Computed values

crystal	symmetry	system	observed	functional	volume [Å³ per atom]
CuFe$_2$Pd$_4$Pt	Cmmm, no. 65	at a pressure of 12 GPa	-	MACE-MPA-0 (machine-learned potential)	13.6
Al$_2$B$_3$N$_5$	Imm2, no. 44	at a pressure of 6 GPa	-	PET-OMat-S+D3(BJ) (machine-learned potential)	7.4
Ba2Te2SeS	P1	-2.4% biaxial strain in the (001) plane	-	r2SCAN	35.9
As$_2$Ga$_7$P$_5$	R3m, no. 160	-	-	PBE0+SOC	21.0
Ga$_2$GeMgN$_4$	I$\bar{4}$2m, no. 121	-	-	PBEsol	11.6
GeO$_8$Sn$_3$	P$\bar{4}$m2, no. 115	at a pressure of 2.5 GPa	-	HSE12s	12.3
Be$_3$HgS$_2$Te$_2$	Cm, no. 8	-	-	HISS	21.6
Fe$_2$TiZr	P4/mmm, no. 123	-	-	rMS-RPBEl	14.3
AuGaN$_2$Zr$_4$	P$\bar{6}$m2, no. 187	-	-	HSE06	16.2
AlGa$_3$N$_4$	Pm, no. 6	-	-	MACE-MPA-0 (machine-learned potential)	11.4
Ca$_6$S$_3$SeTe$_2$	C2, no. 5	-	-	PET-OMAD-S (machine-learned potential)	25.7
CeNaS$_2$	R$\bar{3}$m, no. 166	-	-	r2SCAN	24.9
SnFBr	C2/m	at 2 GPa	-	r2SCAN+rVV10	21.3
CaS$_4$Te$_2$Zn$_5$	P3m1, no. 156	-	-	r2SCAN	24.0
K2MnCl5Br	I4mm	-	-	PBEsol	25.4
P$_2$ScY$_2$Zr	Immm, no. 71	ε$_{biax}$ = +1.6% in the (001) plane	-	r2SCAN+D3(BJ)	20.9
MgSi	Pnma, no. 62	-	-	r2SCAN+SOC	18.9
H$_2$NNa	P$\bar{4}$2$_1$m, no. 113	ε$_{biax}$ = -0.5% in the (001) plane	unstrained H2NNa (Fddd): volume 11.79 Å³/atom (diffraction)	PBEsol+D3(BJ)	8.6
CuCo3Pt2	P2/m	-	-	PBEsol	12.3
CuNiRhSn	F$\bar{4}$3m, no. 216	-	-	HSE06	13.9
Ag$_4$Ga$_2$La	I4/mmm, no. 139	-	-	r2SCAN+D3(BJ)-ATM+SOC	19.1
SrP	C2/m	-	SrP (P-62m): volume 28.14 Å³/atom (diffraction)	HISS	31.8
Ag$_2$Ti	P6/mmm, no. 191	-	-	r2SCAN	16.9
Hf$_2$MoPd	Fm$\bar{3}$m, no. 225	-	-	OFR2	17.5